At the PBEsol level, monoclinic chromium nickel telluride Cr5NiTe8 [P2/m] (biaxial ε∥ = -1.5%, (001) plane) shows a volume of 21.7 Å³ per atom.
At the HSE06 level, orthorhombic Ru3Rh3Al2 intermetallic [Pmmm] shows a volume of 13.5 Å³ per atom.
According to optB86b-vdW, rock salt germanium telluride (at a pressure of 8 GPa) has a volume of 23.9 Å³ per atom. Measurements on GeTe (Fm-3m) at ambient pressure find a volume of 27.27 Å³/atom (diffraction).
At the r2SCAN level, CdMoN2 [P63mc] shows a lattice constant a of 2.968 Å, a lattice constant c of 12.60 Å, a density of 8.170 g/cm³, a mean distance to the nearest neighbour of 2.110 Å, a shortest distance from Mo to its first shell of neighbours of 2.078 Å and a longest distance from Mo to its first shell of neighbours of 2.126 Å.
At the rVV10 level, cubic carbon disulfide (CS2) [Pa-3] shows a formation energy of 1.45 eV per atom.
At the PBEsol level, trigonal SbGa3N2P2 [P3m1] shows a volume of 16.1 Å³ per atom.
According to SevenNet-l3i5 (machine-learned potential), Cs2KCrBrCl5 [I4mm] has a volume of 32.6 Å³ per atom.
According to PET-OMat-S (machine-learned potential), monoclinic scandium cobalt titanium silicide ScCoTiSi2 [C2/m] has a volume of 15.0 Å³ per atom.
According to optB88-vdW, orthorhombic MoW3Se6Te2 [Pmm2] (remark: doubtful: it includes the strain energy of another functional's geometry) has a formation energy of -0.40 eV per atom.
At the rev-vdW-DF2 level, orthorhombic selenium dioxide (SeO2) [Pmc2_1] (biaxial ε∥ = +1%, (010) plane) (remark: doubtful: it relaxed to a cell whose proportions differ from the given one's by over 8%) shows a volume of 14.4 Å³ per atom. In experiments on unstrained SeO2 (P42/mbc), the volume is 14.75 Å³/atom (286 K, diffraction).
According to PET-MAD-S 1.6 (machine-learned potential), hexagonal palladium sulfide Pd2S [P6_3/mmc] has a formation energy of -0.19 eV per atom.
At the SCAN level, Na3TaF8 [C2/c] shows a theoretical band gap of 5.50 eV.
At the r2SCAN level, tetragonal Zn4Ni8Ti2ScZr [I4/mmm] shows a density of 7.697 g/cm³, a mean distance to the nearest neighbour of 2.537 Å, a lattice constant a of 5.912 Å, a lattice constant c of 11.89 Å and a mean distance from the Zn site to its first shell of neighbours of 2.674 Å.
At the MACE-MPA-0 (machine-learned potential) level, Hf2FePtSb2 [I-42d] shows an elastic constant C44 of 43.22 GPa, a Poisson's ratio (Hill average) of 0.358, a longitudinal speed of sound in a polycrystal of 4.095 km/s, a transverse speed of sound in a polycrystal of 1.928 km/s and an elastic Debye temperature of 237.7 K.
According to PET-OMat-S (machine-learned potential), cubic Cr3Ru intermetallic [Pm-3n] (using the Cr3Co cell parameters) has a shear modulus (Hill average) of 111.7 GPa, a Young's modulus (Hill average) of 304.6 GPa, an elastic constant C11 of 579.6 GPa, an elastic constant C12 of 269.2 GPa, an elastic constant C44 of 89.40 GPa and a Poisson's ratio (Hill average) of 0.364.
At the PBEsol level, tetragonal Fe2PtGa3 intermetallic [P4/mmm] shows a density of 11.27 g/cm³, a mean distance to the nearest neighbour of 2.500 Å, a lattice constant a of 2.940 Å, a lattice constant c of 8.795 Å and a mean distance from the Fe site to its 8 nearest neighbours of 2.484 Å.
At the HSE06+D3(BJ) level, orthorhombic ZrSPo [Pnma] (uniaxial strain ∥ [100]: +2%) shows a volume of 26.4 Å³ per atom.
At the PBEsol level, monoclinic iron manganese sulfide FeMn2S4 [C2/m] shows a bulk modulus of 139 GPa.
According to evGW@r²SCAN, trigonal W2SSeTe2 [P3m1] has a theoretical band gap of 0.94 eV.
According to rev-vdW-DF2, CdI2-type SiS2 [P-3m1] (+2.25% shear strain between [0001] and [11-20]) (remark: doubtful) has a mean electron effective mass of 0.37 electron masses.
At the LAK level, VFeRhPt [Pmmm] (remark: doubtful) shows a net magnetic moment of 0.43 μB per atom.
At the PBEsol level, orthorhombic tin lead silicide Sn2Pb3Si3 [Amm2] (biaxial ε∥ = +1.5%, (001) plane) (remark: doubtful: the k-mesh, or the interpolation on it, may be too coarse) shows a density of states within about 0.2 eV of the Fermi level of 0.157 states/eV per atom.
According to r2SCAN, Ir8Ni3 [C2/m] (-0.75% uniaxial strain along [001]) has a longest distance from Ni to its first shell of neighbours of 2.691 Å and a mean transverse strain of 0.252 %.
According to LDA, Ti5MoRu4 [P4/mmm] has a theoretical band gap of 0.00 eV.
At the r2SCAN level, orthorhombic cesium silver selenide CsAgSe [Cmcm] shows an elastic Debye temperature of 111.1 K.
At the GFN1-xTB (tight binding) level, tetragonal Al2PAs [P-4m2] (remark: without LO-TO splitting) shows a highest zone-center phonon frequency of 407 cm⁻¹.
At the r2SCAN level, Sn2SiGeO8 [I-4m2] shows an elastic Debye temperature of 583.8 K.
According to r2SCAN, rhombohedral sodium lithium iodide Na4LiI5 [R-3m] (biaxial ε∥ = -1%, (11-20) plane) has a mean electron effective mass of 0.29 electron masses.
According to PET-OMat-S (machine-learned potential), triclinic CsB3S5 [P1] has a formation energy of -0.66 eV per atom.
At the HSE06 level, stannite HgCu2SiTe4 shows a lattice constant a of 6.152 Å, a lattice constant c of 11.92 Å, a density of 6.377 g/cm³, a mean distance to the nearest neighbour of 2.591 Å, a shortest distance from Cu to its first shell of neighbours of 2.592 Å and a longest distance from Cu to its first shell of neighbours of 2.592 Å. As measured, HgCu2SiTe4 (I-42m) has a = 6.095 Å (tetragonal) and a density of 6.551 g/cm³ (stannite, 300 K, X-ray).
At the PBEsol level, Mo3S4 [R-3] (+3% shear strain between [11-20] and [0001]) shows a theoretical band gap of 0.00 eV. As measured, unstrained Mo3S4 (Mo6PbS8 type, R-3) has a band gap of 0 eV (a metal, no gap).
At the HSE12s level, Hf3Pd2Al3 [P-62m] (-1% uniaxial strain along [1-100]) shows a theoretical band gap of 0.00 eV.